Calculated properties

Task: estimate the HISS result for a two-dimensional crystal of GeC [P2/m] (2-layer stack).
Answer: calculated energy band gap 0.78 eV

Task: estimate the LAK result for HfZrIr6B (hafnium zirconium iridium boride) [F-43m].
Answer: calculated energy band gap 0.00 eV

Task: estimate the HSEsol result for a (010)-oriented surface of LaAu3As2 (lanthanum gold arsenide) [P-1] (14.1-Å-thick slab).
Answer: calculated energy band gap 0.00 eV

Q: What does r2SCAN give for a (001)-oriented surface of Mg2Y6C (magnesium yttrium carbide) [C2/m] (5.7-Å-thick slab)?
A: The calculated energy band gap is 0.00 eV.

Q: What does r2SCAN give for a (11-20)-oriented surface of Y3C (yttrium carbide) [R-3m] (8.9-Å-thick slab)?
A: The calculated energy band gap is 0.00 eV.

Task: estimate the HSE06+D3(BJ) result for a sheet of Hf4Se5Te3 [Pm] (2 layers).
Answer: calculated energy band gap 0.45 eV

Q: What does HSE06 give for a (010)-oriented surface of Y5ZrSb6 (yttrium zirconium antimonide) [C2/m] (19.3-Å-thick slab)?
A: The calculated energy band gap is 0.00 eV.

Task: estimate the HSE06 result for a (010)-oriented surface of TiV2C2 (titanium vanadium carbide) [Immm] (8.0-Å-thick slab).
Answer: calculated energy band gap 0.00 eV

As measured, HfB (cubic, Fm-3m) has a band gap of 0 eV (a metal, no gap).
Q: What does r2SCAN give for HfB (hafnium boride) [Cmcm]?
A: The calculated energy band gap is 0.00 eV.

Task: estimate the HSE06 result for a (101)-oriented surface of Zr4AlAs (zirconium aluminum arsenide) [P4/mcc] (4.2-Å-thick slab).
Answer: calculated energy band gap 0.00 eV

Q: What does r2SCAN give for a (11-20)-oriented surface of ZnWN2 (zinc tungsten nitride) [P63/mmc] (7.2-Å-thick slab)?
A: The calculated energy band gap is 0.35 eV.

Task: estimate the vdW-DF2 result for IrB2 (iridium boride) [Pmmn].
Answer: calculated energy band gap 0.00 eV

Q: What does optB86b-vdW give for the (101) surface of YGeS [P4/nmm] (10.3 Å film)?
A: The calculated energy band gap is 0.00 eV.

As measured, bulk SiP (Cmc21) has a band gap of 1.71 eV.
Q: What does HSE06+D3 give for a two-dimensional crystal of SiP [R3m] (1-layer slab)?
A: The calculated energy band gap is 2.17 eV.

Q: What does HSEsol give for a (001)-oriented surface of Sr2Rh3Sb4 (strontium rhodium antimonide) [Fmmm] (13.3-Å-thick slab)?
A: The calculated energy band gap is 0.00 eV.

Task: estimate the SOGGA result for CoCr2Se4 (cobalt chromium selenide) [C2/m].
Answer: calculated energy band gap 0.00 eV